Computed values

GeN2Ti4 (Cmcm)
functional: PBEsol
net moment: 0.0 μB/atom

GeHfTe4 (Cmc21)
functional: HSE06
theoretical band gap: 0.8 eV
measured: optical gap = 0.6 eV (assuming an indirect gap, at room temperature, from a Tauc plot of absorption)